Calculated properties

NiAlO$_3$ (R$\bar{3}$)
functional: r²SCAN+rVV10
net magnetization: 0.20 Bohr magnetons per atom

AgMnAlTe$_3$ (Cm)
functional: r²SCAN0
remark: not the ground state
net magnetization: 0.83 Bohr magnetons per atom

V2Mn3Al (Cmmm), -0.8% uniaxial strain along [100]
functional: PBEsol
remark: doubtful
net magnetization: 0.31 Bohr magnetons per atom

ZnRhF6 (R-3), +2.4% biaxial strain in the (0001) plane, other dimensions held
functional: r²SCAN
net magnetization: 0.12 Bohr magnetons per atom

MnAlIn (Imma)
functional: r²SCAN+SOC
remark: not the ground state
net magnetization: 0.96 Bohr magnetons per atom

GdIr2Si2 (I4/mmm)
functional: HSEsol
net magnetization: 0.00 Bohr magnetons per atom

Rb$_2$V$_2$Br$_5$Cl (Amm2)
functional: HSE03
remark: not the ground state
net magnetization: 0.60 Bohr magnetons per atom

BaIr$_2$Co (R3m)
functional: HISS
net magnetization: 0.82 Bohr magnetons per atom

Mn$_2$CoGe (F$\bar{4}$3m), applied [110]–[001] shear of +4.5%
functional: HSE06
remark: doubtful: the run may have ended in a false, metastable or unconverged electronic or spin state
net magnetization: 2.25 Bohr magnetons per atom
expt.: unstrained Mn2CoGe (F-43m): saturation moment per atom 0.7475 μB (polycrystal, 5 K, SQUID)

CsCl-type CoSi (Pm-3m), +0.5% uniaxial strain along [001]
functional: PBEsol+SOC
net magnetization: 0.24 Bohr magnetons per atom

gadolinium orthotantalate (P2/c), biaxially strained by +2% in the (001) plane, cell otherwise fixed
functional: rev-vdW-DF2+U
net magnetization: 1.17 Bohr magnetons per atom
expt.: unstrained GdTaO4 (C2/c): saturation moment per atom 1.147 μB (powder, saturating magnetisation at 2 K and 9 T)

RuCo$_2$Ni$_2$ (R$\bar{3}$m), (0001)-plane biaxial strain: -0.8%
functional: PBEsol
net magnetization: 0.83 Bohr magnetons per atom

Pb$_2$Fe$_2$OS$_2$F$_2$ (I4/mmm)
functional: LDA
net magnetization: 0.80 Bohr magnetons per atom

stannite copper manganese tin sulfide, biaxially strained by +1.5% in the (110) plane, cell otherwise fixed
functional: r²SCAN
net magnetization: 0.62 Bohr magnetons per atom
expt.: unstrained Cu2MnSnS4 (I-42m): saturation moment per atom 0.5875 μB (in a saturating field, 1.4 K, vibrating-sample magnetometry)

Ca$_2$FeWO$_6$ (Fm$\bar{3}$m)
functional: PBEsol+SOC
net magnetization: 0.40 Bohr magnetons per atom

C2CuN2S2 (P21/c)
functional: PBEsol+D3(BJ)+U
net magnetization: 0.14 Bohr magnetons per atom

Cs2KCuF6 (Fm-3m)
functional: PBEsol+U+SOC
net magnetization: 0.20 Bohr magnetons per atom

Fe$_2$Al$_3$ (P$\bar{3}$m1)
functional: HSE06
net magnetization: 0.00 Bohr magnetons per atom

chromium gallium carbide (C2/m)
functional: LDA
net magnetization: 0.41 Bohr magnetons per atom

Rb$_2$NiO$_2$ (I4/mmm)
functional: PBEsol+U
net magnetization: 0.40 Bohr magnetons per atom

LaMnSi2 (Cmcm)
functional: HSE12s
net magnetization: 1.03 Bohr magnetons per atom
expt.: saturation moment per atom 0.45 μB (powder, 4.2 K, magnetisation extrapolated to infinite field)

Zn$_5$NiO$_6$ (C2/m), applied [100]–[010] shear of +3%
functional: WC
net magnetization: 0.17 Bohr magnetons per atom

Sr$_2$Fe$_3$O$_5$ (Cmmm), constrained to the Sr$_2$Cu$_3$O$_5$ lattice
functional: r²SCAN
net magnetization: 1.09 Bohr magnetons per atom

CuCdZnO3 (P-3m1)
functional: r²SCAN
net magnetization: 0.17 Bohr magnetons per atom